First-principles data

1. Mo3AlC2 (space group P6_3/mmc), substitutional Pb impurity at the Al site (Pb_Al), 25% Pb: PBEsol density of states within about 0.4 eV of the Fermi level 0.677 states/eV per atom
2. Ge4SSe3 (space group Pm): LDA volume 21 Å³/atom
3. Al2In4N3P3 (space group Cm): PET-OMat-S (machine-learned potential) volume 19 Å³/atom
4. Sr2ZrTiO6 (space group I4/m): rigid-ion Morse (force field) volume 13 Å³/atom
5. CuAlTe2 (space group R-3m), Cd substituting for Cu, 1 in 7: SCAN (remark: doubtful) density of states within about 0.4 eV of the Fermi level 0.311 states/eV per atom
6. HfZrS4 (space group C2/m), freestanding sheet, 1 layer: PBE+D3(BJ) cleavage energy 0.4 J/m2
7. cubic BP, substitutional Si impurity at the P site (Si_P), 1 in 27: LAK (remark: doubtful: the moment doesn't fit the electron count, so bands are partly filled on this k-mesh) net spin moment of the cell 0.778 μB, largest spin moment on one atom 0.037 μB
8. CuPt-ordered InAlP2 (space group R3m), (11-20) surface, 6.1 Å film: HSE06@PBE ionization potential 5.9 eV
9. SrPbZrTiO6 (100) (space group I-4), 11.4 Å film: PBE electron affinity 3.3 eV
10. RuO2 (space group P4_2/mnm): PBEsol lattice constant a 4.468 Å, lattice constant c 3.092 Å [observed: a = 4.497, c = 3.105 Å (rutile)]
11. Ge2SSe, neutral Se vacancy in a sheet, 32-atom cell: LDA ionization potential 4.6 eV
12. Hf2SnS6 (space group C2/m), freestanding sheet, 2 layers: r2SCAN+D3(BJ) mean distance to the nearest neighbour 2.521 Å, height between the outermost atoms 8.982 Å, mean spacing of the layers 5.950 Å
13. alpha-SnSe (space group Pnma), freestanding sheet, 3 layers: LDA ionization potential 4.6 eV [observed: SnSe (orthorhombic (GeS-type, Pnma)): ionisation energy = 4.92 eV ((100) face, XPS secondary cut-off)]
14. Ga2SeS (space group P-6m2), neutral vacant Se site (Va_Se), 32-atom cell: HSE06@PBE computed widest gap near the Fermi level 0.924 eV, computed gap between filled and empty levels 0.924 eV
15. Al4SbAs3 (space group P-43m): HSE06 computed band gap 1.4 eV
16. W2S3Te (space group R3m), substitutional Ga impurity at the W site (Ga_W) (next to 3 S and 3 Te), 1 in 8: HSE06 (remark: doubtful: the step to a band edge, which was taken from another method's bands, may not hold here) computed gap between filled and empty levels 0.000 eV
17. rock-salt RbBr (space group Fm-3m), (110) surface, 19.4 Å film: PBEsol ionization potential 5.5 eV
18. HfNb3Al2C2 (space group P3m1), neutral Al vacancy (next to 6 Al and 6 Nb), 32-atom cell: rev-vdW-DF2 density of states within about 0.4 eV of the Fermi level 0.398 states/eV per atom
19. SiO2 (100) (space group P2_1), 8.7 Å film: PBEsol electron affinity 3.1 eV [observed: SiO2 (phase not stated): electron affinity = 0.9 eV]
20. BaSn3 (0001) (space group P6_3/mmc), 8.1 Å film: PBEsol (remark: doubtful) density of states within about 0.2 eV of the Fermi level 0.588 states/eV per atom
21. RuAl2 (110) (space group I4/mmm), 17.8 Å film: HSE06 work function 4.4 eV
22. TaAl3, (100) film, about 8 Å thick: PBE density of states within about 0.2 eV of the Fermi level 0.524 states/eV per atom
23. WNbS3Te (space group P3m1), substitutional Cl impurity at the S site (Cl_S) (site 2 of 3), 1 in 12: PBE+D3(BJ) lattice constant a 3.296 Å, lattice constant c 12.50 Å, mean distance from the doped site to its 3 nearest neighbours 2.513 Å, change in volume per atom 1.886 %
24. YScN2 (010) (space group C2/m), 6.6 Å film: LDA electron affinity 2.1 eV